Simulation summary

Task: estimate the TPSS result for Al1 B1 Cu2 S4 (C2).
Answer: volume 16.4 Å^3/atom

As measured, Au1 O4 S1 (Pbca) has a volume of 14.71 Å³/atom (diffraction).
Task: estimate the MACE-MPA-0 (machine-learned potential) result for Au1 O4 S1 (I-4).
Answer: volume 14.8 Å^3/atom

Task: estimate the PET-MAD-S 1.6+D3(BJ) (machine-learned potential) result for Mg1 S2 Se2 Ta2 (Pnnm).
Answer: volume 19.1 Å^3/atom

Q: What does PET-OMAD-S (machine-learned potential) give for As1 Bi1 S6 Sr1 (P312)?
A: The volume is 25.2 Å^3/atom.

Q: What does rev-vdW-DF2 give for F2 O3 Te2 (P-1)?
A: The volume is 14.2 Å^3/atom.

Q: What does PET-OMat-S (machine-learned potential) give for Ca3 Ge2 In3 Pd1 (P-62m)?
A: The volume is 23.8 Å^3/atom.

Q: What does PET-MAD-S 1.6 (machine-learned potential) give for K2 S1 Sr2 Te2 (Immm)?
A: The volume is 36.5 Å^3/atom.

Task: estimate the GGA-PBEsol result for Co2 Hf1 Si2 (Fmmm) (remark: doubtful: it relaxed to a cell whose proportions differ from the given one's by over 8%).
Answer: volume 13.0 Å^3/atom